Calculated properties

carobbiite (KF) by DFT-PBEsol => length of lattice vector a 5.290 Å, volumetric mass density 2.607 g/cm³, average nearest-neighbor distance 2.645 Å, average distance from K to its 6 nearest neighbors 2.645 Å; vs experimental value: a = 5.34 Å (298 K), density 2.5 g/cm³ (given as relative density)
Ag2CuAl (P3m1) by PET-OMat-S (machine-learned potential) => bulk modulus 99 GPa
Be (P6_3/mmc, #194) by PET-OMat-S (machine-learned potential) => bulk modulus 120 GPa; vs experimental value: bulk modulus 114.3 GPa (single crystal, 300 K, Reuss value from measured single-crystal elastic constants)
Nb2Hf2C3 (I4/mmm, #139) by DFT-PBEsol => electron-phonon resistivity at 300 K 50.4 micro-ohm cm
HfZr3Al2C2 (P3m1) by DFT-PBEsol => electron-phonon resistivity at 300 K 18.3 micro-ohm cm
NbMo (P2_1/m, #11) by PET-OMAD-S (machine-learned potential) => atomic volume 16.3 Å3/atom
ZrWC (P3m1) by PET-OMat-S (machine-learned potential) (remark: without LO-TO splitting) => ω_max(Γ) 610 cm-1
InP by DFT-PBEsol => atomic volume 25.4 Å3/atom; vs experimental value: volume 25.03 Å³/atom (diffraction)
HfTaC2 (P4/nmm, #129) by DFT-r2SCAN => atomic volume 11.7 Å3/atom
CuAu-ordered Ga2PAs by DFT-PBEsol => length of lattice vector a 3.924 Å, c 5.547 Å, volumetric mass density 4.770 g/cm³, average nearest-neighbor distance 2.388 Å
HfTi3Al2C2 (P3m1, #156) by PET-OMat-S (machine-learned potential) (remark: without LO-TO splitting) => ω_max(Γ) 632 cm-1
scheelite-type PbWO4 (I41/a) by DFT-PBEsol => atomic volume 14.8 Å3/atom; vs experimental value: volume 15.04 Å³/atom (290 K, diffraction)
TlLuS2 (R-3m, #166) by DFT-PBEsol => bulk modulus 54 GPa
VMo2B6 (R-3m) by revPBE (remark: doubtful: it includes the strain energy of another functional's geometry) => ΔEf -0.45 eV per atom
rock-salt CaO (Fm-3m) by DFT-PBEsol => atomic volume 13.6 Å3/atom; vs experimental value: volume 13.92 Å³/atom (300 K, diffraction)
GaAlNP (Pmm2, #25) by DFT-r2SCAN => length of lattice vector a 3.487 Å, unit-cell parameter b 3.536 Å, c 4.906 Å, volumetric mass density 3.889 g/cm³, average nearest-neighbor distance 2.066 Å
MgSiS3 (R-3, #148) by mBJ => calculated lowest direct band-gap energy E_dir 2.779 eV
BN (F-43m), -1% biaxial strain in the (110) plane by DFT-PBEsol => min. optical phonon freq. at Γ (imag. as negative) 1053 cm-1, lattice thermal conductivity (κxx + κyy + κzz)/3 at 300 K 952.8 W/m-K, orientation-averaged phonon thermal conductivity at 300 K for isotopically pure material 1991 W/m-K; vs experimental value: unstrained BN (cubic, F-43m): thermal conductivity 6 W/(cm K) (300 K)
marcasite FeS2 (Pnnm), +3% uniaxial strain along [001] by DFT-PBEsol => atomic volume 13.2 Å3/atom; vs experimental value: unstrained FeS2 (Pnnm): volume 13.61 Å³/atom (diffraction)
SrLa3Bi2 (Immm, #71) by SevenNet-0 (machine-learned potential) => isotropic aggregate VS 1.094 km s⁻¹, ΘD (elastic) 112.1 K
delafossite YCuO2 (R-3m, #166) by PET-OMAD-S (machine-learned potential) => c44 36.03 GPa, Poisson's ratio (Voigt–Reuss–Hill average) 0.309
NaCl-type RbBr by GW (G0W0 from PBE) => calculated lowest direct band-gap energy E_dir 6.947 eV; vs experimental value: optical gap 6.6 eV (lowest absorption peak)
TaSb2 (I4/mcm) by DFT (LDA) => atomic volume 21.2 Å3/atom
SbBN2 (P-4m2), on the lattice of AlBN2 by WC => density of states N(E) averaged over approximately EF ± 0.2 eV 0.366 states/eV per atom, mean carrier speed at the Fermi energy 4.031 10⁵ m/s
TaAlRu2 (P4/mmm, #123) by DFT-PBE => density of states N(E) averaged over approximately EF ± 0.2 eV 0.242 states/eV per atom, mean carrier speed at the Fermi energy 4.447 10⁵ m/s
CsCl-type MgPd, -1% biaxial strain in the (001) plane by PET-OMAD-S (machine-learned potential) => strain energy -0.517 meV/atom, average in-plane stress (tensile positive) 0.472 GPa
CaZn2P2 (P-3m1, #164), -1% uniaxial strain along [0001] by HSE06@PBE => calculated E_gap 1.52 eV
ScInN2 (P-4m2, #115) by DFT-HSE06 => calculated E_gap 2.38 eV
CsCl-type YAu by PET-OMAD-S (machine-learned potential) => ΘD (elastic) 213.3 K
Ta2Mo3 (R-3m, #166) by DFT-r2SCAN => ΔEf -0.18 eV per atom
TiAgAl2 (P3m1) by DFT (LDA) => atomic volume 15.8 Å3/atom
CdTe, +1.2% biaxial strain in the (001) plane by PBEsol on HSE06 bands with spin–orbit coupling => electron mobility (directional average, 300 K) 1291 cm2/V·s, 300 K electron mobility averaged within the strain plane 1286 cm2/V·s, electron mobility μ⊥ (perpendicular to the strained plane, T = 300 K) 1301 cm2/V·s, direction-averaged hole drift mobility at 300 K 114.7 cm2/V·s, average hole mobility in the strained plane at 300 K 101.7 cm2/V·s, mobility of holes along the normal to the strained plane at T = 300 K 140.6 cm2/V·s; vs experimental value: CdTe (F-43m): electron mobility 1050 cm²/(V s) (300 K, undoped); unstrained CdTe (F-43m): hole mobility 100 cm²/(V s) (295 K)